Simulation summary

According to DFT-r2SCAN, EuHgSn (P63mc) has a cell volume per atom of 27.6 Å³ per atom. According to r²SCAN+rVV10, LuRhI (P-3m1) has a cell volume per atom of 27.7 Å³ per atom. According to DFT-r2SCAN, zircon-type gadolinium vanadate has a cell volume per atom of 13.8 Å³ per atom. Experiment gives GdVO4 (I41/amd) a volume of 13.86 Å³/atom (293 K, diffraction). According to DFT-HSE06, BaHgO2 (R-3m) has a cell volume per atom of 23.9 Å³ per atom. When BaHgO2 (P6322) is measured, the volume is 20.59 Å³/atom (diffraction). At the DFT-r2SCAN level, Re5Co3H (P3m1) shows a cell volume per atom of 11.9 Å³ per atom. At the DFT-r2SCAN level, KB3O5 (Cc) shows a cell volume per atom of 13.6 Å³ per atom. At the DFT-r2SCAN level, TaCrGe (P-62m) shows a cell volume per atom of 15.2 Å³ per atom. At the HSEsol level, RbSr3Sn3Cl13 (R3) shows a cell volume per atom of 29.6 Å³ per atom. According to DFT-r2SCAN, Tl2SnTe5 (I4/mcm) has a cell volume per atom of 34.8 Å³ per atom. According to DFT-r2SCAN, BaMnAs2 (Imm2) has a cell volume per atom of 25.8 Å³ per atom. At the r²SCAN+rVV10 level, Cs2KYBr6 (P21/c) shows a cell volume per atom of 37.0 Å³ per atom. According to DFT-r2SCAN, RbAlTe2O8 (C2/m) has a cell volume per atom of 16.2 Å³ per atom. According to r²SCAN+rVV10, calcium bromide (R-3m) has a cell volume per atom of 32.2 Å³ per atom. In experiments on CaBr2 (Pnnm), the volume is 32.74 Å³/atom (diffraction). At the r²SCAN+D4 level, N2S6O4 (P1) shows a cell volume per atom of 18.0 Å³ per atom. According to DFT-r2SCAN, Li10Sm2Zn3 (I4/mmm) has a cell volume per atom of 21.1 Å³ per atom. At the DFT-r2SCAN level, Be7B2Se10 (C2) shows a cell volume per atom of 17.1 Å³ per atom. At the r²SCAN+rVV10 level, AlHSe (P-6m2) shows a cell volume per atom of 17.8 Å³ per atom. At the DFT-PBE level, Cs2AgBiBr6 (Fm-3m) shows a cell volume per atom of 37.8 Å³ per atom. According to DFT-r2SCAN, aluminum metaphosphate (P-6c2) has a cell volume per atom of 13.0 Å³ per atom. In the lab, AlP3O9 (P21/c) shows a volume of 13.98 Å³/atom (296 K, diffraction). According to DFT-PBEsol, PaBeGe (P63/mmc) has a cell volume per atom of 17.3 Å³ per atom. At the DFT-r2SCAN level, Yb7Pb3O2 (I4/mmm) shows a cell volume per atom of 24.3 Å³ per atom. According to DFT-r2SCAN, CuFeF7 (P-1) has a cell volume per atom of 11.9 Å³ per atom. According to r²SCANh, CsAs3O4Cl2 (P1) has a cell volume per atom of 23.3 Å³ per atom. At the r²SCAN+rVV10 level, lanthanum diiodide (P-3m1) shows a cell volume per atom of 39.9 Å³ per atom. Experiment gives LaI2 (I4/mmm) a volume of 35.81 Å³/atom (diffraction).